Si2Sr (space group P4332) by r²SCAN -> a 6.543 Å; vs measured: a = 6.535 Å (diffraction)
Mo3Si (space group Pm-3n), H at a vacancy trap on the Si sublattice, H adjacent to 3 Mo by r²SCAN (remark: not checked against measurements) -> E_b of interstitial H to the vacancy (no ZPE, E_b > 0 for attraction) 1.36 eV, vacancy trapping energy of interstitial hydrogen with zero-point correction (positive when trapping is favorable) 1.47 eV
gas-phase reaction Hf(NMe2)(OH)3 → Hf(NMe2)(OH)2 + OH by CCSD(T)//PBE0-D3(BJ) (remark: not checked against measurements) -> BDE_298 541.3 kJ/mol
amorphous InGaZnO4, Ga atom (neighbours O at 1.79, 1.83 and 1.88 Å; H at 1.64 Å; nearest metal Ga at 2.94 Å; 1.64 Å from the defect) at an O vacancy holding one H (charge -1; as H on metal; the missing O was bonded to 1 In, 2 Ga and 1 Zn; nearest metals Zn at 1.8 Å, Ga at 2.2 Å, Ga at 2.4 Å, In at 2.5 Å and Ga at 2.9 Å) by LAK on r²SCAN geometries (remark: such values missed their lab check; a learned potential made the glass; it may ionize in a larger cell; metals trap two of the electrons, and in HSE06 such forms are almost never as stable as charge +1; includes a lasting rearrangement of the glass) -> nuclear quadrupole coupling constant C_Q of ⁷¹Ga 19.3 MHz, asymmetry η_Q of the quadrupole coupling tensor 0.53
tetragonal (P42/nmc) ZrO2 with Sr on 3.12% of the cation sites and compensating vacancies on 1.56% of the O sites, clamped to the polar phase's (111) plane at +3% biaxial strain, in its own lowest orientation, one quasi-random Zr31SrO63 cell by HSE06 on r²SCAN+rVV10 geometries (remark: the same calculation in r2SCAN+rVV10 missed its lab check; the tetragonal cell is distorted, and is tetragonal only on average) -> film energy relative to the polar orthorhombic phase (Pca2_1) film -11.0 meV per formula unit
Ru(0001) with a quarter monolayer of atomic oxygen adsorbed at hcp hollows in a (2×2) arrangement, surface Ru atom (bonded to O and 9 Ru, and to 2 C and W of the adsorbate; 0.9 Å below the adsorbate-free surface's top heavy atom) beside reacted W(CO)6 (split into C5O5W (on Ru) and CO (on Ru)), surface concentration Γ = 0.99 nm⁻² by r²SCAN ΔSCF on r²SCAN+rVV10 geometries (remark: its lab check passed, but had no case like this; other products may be lower) -> binding energy of the Ru 3d5/2 photoemission line (zero at the Fermi level, calibrated using one measured line) 280.12 eV, Ru 3d5/2 chemical shift referenced to the substrate's own Ru 3d5/2 line 0.13 eV, initial-state contribution to the substrate-referenced ruthenium 3d5/2 binding-energy shift 0.14 eV, relaxation contribution to the Ru 3d5/2 chemical shift with respect to the substrate peak -0.01 eV
molybdenite (MoS2) (space group P63/mmc), fluorine–nitrogen defect pair (F_S–N_S), 2H polytype, at the measured lattice, charge 0, atom: F with 3 Mo at 2.27 Å and 1 N at 2.41 Å, part of the defect by r²SCAN -> ground-state q_Bader(F) -0.71 e
a-SiO2 (4.1 OH/nm²), reaction O-H* + Ru(EtCp)2 → O-Ru(EtCp)* + EtCpH (Ru(EtCp)2 = bis(ethylcyclopentadienyl)ruthenium) at a full inhibitor layer of (3-aminopropyl)triethoxysilane (bound by APTES + H* → SiC7H18NO2* + C2H6O; 1.4 per nm²), less one molecule per cell,, cell footprint 1.45 nm², gas pressure set to 10 Pa by transition-state theory on r²SCAN+rVV10 (remark: not checked against measurements; one patch of a glass that a learned potential made; the slab has a lower form; with estimated vibrations) -> Arrhenius activation energy of the reaction from the adsorbed state at 250 °C 2.42 eV, log₁₀ of the Arrhenius prefactor for the surface reaction starting from the adsorbed state, in s⁻¹, at 250 °C 11.1, log10 of the forward rate constant from the adsorbed state (s⁻¹) at 250 °C -12.2, log10(k_rev/s⁻¹) at 250 °C 4.0, −k_B d ln k_des/d(1/T) of the gaseous product at 250 °C 1.53 eV, log10 of the product desorption prefactor in s⁻¹ (250 °C) 17.7
direct conversion of solid Mn2(CO)10 into Mn2(CO)10 vapor, molecular solid, C2/c, 2 f.u. per primitive cell by r²SCAN+rVV10//rev-vdW-DF2 (remark: the same calculation in rev-vdW-DF2 missed its lab check on differences between like compounds) -> electronic sublimation energy (no vibrational corrections) 98.5 kJ/mol, enthalpy of sublimation at 298 K 93.7 kJ/mol
polar o-phase (Pca21) HfO2 (001) film with 3 layers of metal ions and vacuum on both sides, bare slab, polar direction along c by LDA on r²SCAN+rVV10 geometries (remark: not checked against measurements) -> total energy of the corresponding bulk phase relative to the bulk m-phase (P21/c) 48.6 meV per cation
regular O atom near the interface of amorphous Al2O3 on β-Ga2O3(-201), 1.0 Å into the amorphous Al2O3 from interface 2, total charge +1, reaction: O-H → H on another O, sought towards the channel's middle by HSE06 (remark: one path at one site in one model; not checked against measurements) -> E_TS − E_IS 0.81 eV, energy of the transition state relative to the final state 0.51 eV, reaction energy ΔE_r (E_FS − E_IS) 0.30 eV
gas-phase dissociative ionization e⁻ + Zr(NMe2)(OH)3 → Zr(OH)3⁺ + NMe2 + 2 e⁻ by PBE0-D3(BJ)//ωB97X-D3(BJ) (remark: not checked against measurements) -> 0 K thermochemical limit for the reaction 9.88 eV
carbon interstitial at the coincident-site interface joining IrAl(110) to the Ta-terminated WC-type TaN(0001) face, 1.14 nm² of interface per solute atom, surface cell ratio 9:16, relative rotation 5.9°, residual TaN strain -0.4% / -4.2% by PBEsol (remark: not checked against measurements; an idealized interface, with no sites tried inside the TaN) -> lowest segregation energy relative to an interstitial site in bulk IrAl (negative = favored) -4.22 eV
gas-phase dissociative electron attachment e⁻ + SiHMe2Cl → SiMe2Cl⁻ + H by r²SCAN-D4//ωB97X-D3(BJ) (remark: not checked against measurements) -> 0 K thermochemical limit for the reaction 2.46 eV
TiN (100), bare, (1-ethyl-1,4-cyclohexadiene)(ethylbenzene)ruthenium adsorbed on a full inhibitor layer of acetylacetone (enol) (bound by Hacac → C5H7O2* + ½ H2; 3.4 per nm²), 1.78 nm² supercell by r²SCAN+rVV10 -> nearest molecule-to-inhibitor H-H distance 2.13 Å, vertical distance of the precursor's Ru above the undisturbed layer's highest heavy atom 4.0 Å, total Bader charge of the adsorbed molecule -0.01 e
Si3N4 (amorphous, 4.3 NH2 + 4.3 NH per nm²), C atom (in C2H4O; bonded to 3 H and C) of reacted MeCHO (inserted into a surface Si-N bond), surface concentration Γ = 0.86 nm⁻² by r²SCAN+rVV10 (remark: one small patch, and a learned potential made the glass; the surface is metastable, as it has a lower form; other products may be lower) -> C–H bond length 1.09 Å, bond length d(C-C) 1.51 Å, z coordinate relative to the highest non-hydrogen atom of the slab without adsorbate 1.6 Å
Si(100)(2×1) with two H atoms per dimer (one on each Si), etch step (*Si)SiH3 → *SiH + SiH2(g) (SiH2 leaving; once the site has reacted with 2 H2), 1.18 nm² surface cell by r²SCAN+rVV10 (remark: this method missed its lab check on desorption; may include the relief of strain in an etched pit) -> reaction energy (products separated) 2.81 eV
(100) 180° domain wall in orthorhombic Pca21 ZrO2, with the tetragonal pattern reversed and the polar layers in register by HSE06 on r²SCAN+rVV10 geometries (remark: not checked against measurements) -> domain-wall energy 288.8 mJ/m², coherent wall-motion barrier per step with O passing through the cation plane 27.1 mJ/m²
MoOCl4 + HCl → Mo(OH)Cl5 (addition, gas phase) by ωB97X-D3(BJ) -> r(H···Cl) in the product (cleaved bond) 2.47 Å, Mayer bond order (MBO) of the cleaved H–Cl bond in the product 0.02, newly formed Mo–Cl bond distance in the product 2.35 Å, Mayer bond order of the new Mo-Cl bond in the product 1.02, newly formed H–O bond distance in the product 0.97 Å, Mayer bond order of the new H-O bond in the product 0.92
C (space group Fd-3m), (111) surface, slab t = 18.5 Å, layer spacing at cut d = 1.54 Å, reconstructed cell a = 2.52 Å, b = 4.36 Å, C site 0.71 Å below top atom by r²SCAN -> q_Bader 0.02 e, shortest C-C interatomic distance 1.552 Å, magnetic moment on the atom 0.01 μB
gaseous AuMe2(PMe3), name: dimethyl(trimethylphosphine)gold by binary-encounter-Bethe (BEB) theory on Hartree-Fock orbitals with an ωB97M-V threshold (remark: not checked against measurements; Hartree-Fock's electronic state may differ from DFT's) -> total electron ionization cross section at 50 eV 23.1 Å², total electron ionization cross section at 70 eV 24.4 Å², total electron ionization cross section at 100 eV 23.7 Å², total electron ionization cross section at 200 eV 18.8 Å², total electron ionization cross section at 500 eV 11.0 Å², total electron ionization cross section at 1000 eV 6.68 Å²
α-Al2O3 (space group R-3c), interstitial hydrogen, charge -1, S6 symmetry, local vibrational mode: the highest of 2, an asymmetric Al-H-Al stretch by HSE06 at r²SCAN's lattice (remark: rough, as the stretch pulls hard on its neighbours) -> harmonic vibrational wavenumber 2185 cm⁻¹
zinc-blende BP (space group F-43m), germanium atom occupying a phosphorus lattice site, defect charge -1, carrier-phonon scattering not included by HSE06 (partly with r²SCAN force constants) + T-matrix and Boltzmann transport (remark: the same calculation in r2SCAN missed its lab check on dopants that give free carriers) -> lattice thermal conductivity (LTC) with 1 × 10^17 defects/cm^3 at room temperature 532 W/(m K), κ_lat(300 K) at a defect concentration of 1×10¹⁸ cm⁻³ 508 W/(m K), lattice heat conductivity for 1 × 10¹⁹ defects per cubic centimeter at room temperature 397 W/(m K), κ_latt(300 K) at a defect concentration of 1×10²⁰ cm⁻³ 213 W/(m K), κ_lat(300 K) at a defect concentration of 1×10²¹ cm⁻³ 81.9 W/(m K)
glassy phosphosilicate network of composition Si32P4O74 with 0.125 P atoms per Si, reaction Si-O + H2O → Si-OH + H-O of one molecule with one Si-O bond, avg. over 3 typical bond sites by PBE0-D3(BJ) on r²SCAN+rVV10 geometries (remark: the same calculation in r2SCAN+rVV10 missed its lab check on reaction energies; the glass is a bond-switching model; at some sites it includes a lasting rearrangement of the glass) -> reaction energy ΔE referenced to the isolated molecule and the bare glass, negative if favorable 0.46 eV
Mo atom dissolved interstitially in amorphous W64B20N16, seeded in the largest open-volume sites and relaxed, site-averaged by PBEsol on r²SCAN geometries (remark: not checked against measurements; a learned potential made the glass) -> formation energy in the Mo-rich limit (bulk Mo reference) 0.41 eV
neutral Rb atom interacting with a neutral Tc atom in vacuum, lowest-lying state found, measured from the free-atom dissociation limit by scalar-relativistic LDA (remark: not checked against measurements; the basis may hold a barely bound electron too tightly) -> potential energy of interaction with the atoms 0.35 Å apart 6535.3 eV
reaction 4 [Al(N(CH3)2)3]2(g) + TaI5(g) → Al3Ta(s) + 5 Al(N(CH3)2)2I(g) + 7 HN(CH3)2(g) + 7 CH3NCH2(g) by rev-vdW-DF2 (remark: this method missed its lab check, putting depositions too far uphill) -> ZPE-uncorrected reaction energy (electronic energies only) 16.39 eV, Gibbs free energy change at 200 °C for gaseous reactants and products each at 1 bar 3.55 eV, Gibbs free energy change at 300 °C for gaseous reactants and products each at 1 bar 1.07 eV, Gibbs free energy change at 400 °C for gaseous reactants and products each at 1 bar -1.39 eV
the gas-phase ion-pair formation e⁻ + GaMe2(NMe2) → GaMe2⁺ + NMe2⁻ + e⁻ by B2GP-PLYP-D3(BJ)//ωB97X-D3(BJ) (remark: not checked against measurements) -> 0 K thermochemical limit for the reaction 8.89 eV
the coincidence interface of Al-terminated θ-CuAl2(001) with N-terminated WC-type TaN(0001), matched at 3:15 surface cells, rotated by 15°, TaN strained by 0.1% and -3.7% by r²SCAN (remark: not checked against measurements; an idealized interface; the partner is strained, as a thick film wouldn't be; a lower structure may exist) -> cleavage work within the CuAl2 film or substrate, leaving its interfacial layer attached 2.54 J/m^2
β-Ga2O3, oxygen–oxygen defect pair (O_i–O_i), charge +1, spin 1/2, about C1 symmetry, nucleus: O with 1 O at 1.31 Å and 1 Ga at 2.02 Å, part of the defect and with the most spin by r²SCAN on HSE06 geometries (remark: this charge is never the stable one; in a test radical the isotropic part was over 25% off the all-electron value) -> ¹⁷O isotropic hyperfine coupling constant -70.2 MHz, b(¹⁷O) in A∥ = a + 2b -88.2 MHz
gaseous CH3CF2, name: 1,1-difluoroethyl radical by PBE0-D3(BJ)//ωB97X-D3(BJ) (remark: this method's mean absolute error is over its lab check's limit) -> adiabatic electron affinity (AEA) 0.47 eV
attack of OH⁻ on Si(OH)3-CH2SiH3 (a cluster representing SiC or SiCO) with Si–C cleavage in water, no further explicit waters, etchant at 1 mol/L, associative path by PBE0-D3(BJ)/SMD//B3LYP-D4 (remark: this method missed its lab check; the change with temperature is unreliable; with so few waters the separated reactants lie too high, so the etchant seems too reactive) -> log₁₀(k_TST/s⁻¹) per bond (80 °C, [etchant] = 1 M) 0.0